DFT results

1. Mg2Pt3Al in #65, (010)-oriented surface, 12.3 Å film: HSE06 hybrid DFT mean density of states in a window of roughly ±0.2 eV centred on E_F 0.278 states/eV per atom
2. ordered CsMgZn3As2.5P0.5 in #42: DFT-LDA (remark: doubtful: it includes the strain energy of another functional's geometry) ΔE_f -0.35 eV per atom
3. Ca2Pd3Sb4 in #139, Sb_Pd^× (site 3 of 3), 36-atom cell, from the pure elements: GGA-PBEsol formation energy E_f 2.27 eV
4. TaNb2Co9 in #123, V_Nb^×, 48-atom cell: r2SCAN meta-GGA mean density of states in a window of roughly ±0.4 eV centred on E_F 0.681 states/eV per atom, spin polarization near the Fermi level -74.05 %, total magnetic moment per cell 26.61 μB, largest atomic spin magnetic moment 1.419 μB
5. UNi4In in F-43m, Ge substituting for In, 1 in 4: OFR2 (remark: doubtful) spin polarization near the Fermi level 37.14 %, total magnetic moment per cell 3.678 μB
6. BiInO3 in #62: GGA-PBEsol volume 13.6 Å3/atom; vs measured: volume 13.99 Å³/atom (diffraction)
7. Rh in #225, substitutional vanadium, 12.5% V: TPSS mean density of states in a window of roughly ±0.4 eV centred on E_F 1.091 states/eV per atom
8. In6GaBi2, film with its surfaces parallel to the (001) planes, about 8 Å thick (on the ordered crystal's own axes), with Mg for the outermost In: GGA-PBEsol E_vac − E_F 3.62 eV
9. Na3BaSr2AsSb2 in Amm2: HSE06 hybrid DFT calculated band gap 1.56 eV
10. Ba2Ir3O8 in #12, F_O (site 2 of 3), 1 in 16: HSE06 hybrid DFT substitution energy -1.17 eV
11. Fe6AlGe in #123: r2SCAN meta-GGA mean density of states in a window of roughly ±0.4 eV centred on E_F 0.459 states/eV per atom, spin polarization near the Fermi level -11.16 %, largest atomic spin magnetic moment 2.644 μB
12. CaAgZnSi2 in I-4m2, neutral Ag vacancy, 25-atom cell: HSE06 hybrid DFT mean density of states in a window of roughly ±0.4 eV centred on E_F 0.197 states/eV per atom
13. ordered HfS0.2Se1.8 in #8, 2D sheet, 1 layer: PET-OMat-S+D3(BJ) (machine-learned potential) ΔE_f -1.27 eV per atom
14. Ti3PtO in #140, V_O^×, 40-atom cell, from the pure elements: r2SCAN meta-GGA formation energy E_f 5.91 eV
15. MoAs in P3m1, Bi substituting for As, 1 in 18: DFT-LDA mean density of states in a window of roughly ±0.4 eV centred on E_F 0.500 states/eV per atom
16. ZrTaSn2S8 in #10, Zr_Sn^× (site 1 of 2), 24-atom cell: HSEsol mean density of states in a window of roughly ±0.4 eV centred on E_F 0.219 states/eV per atom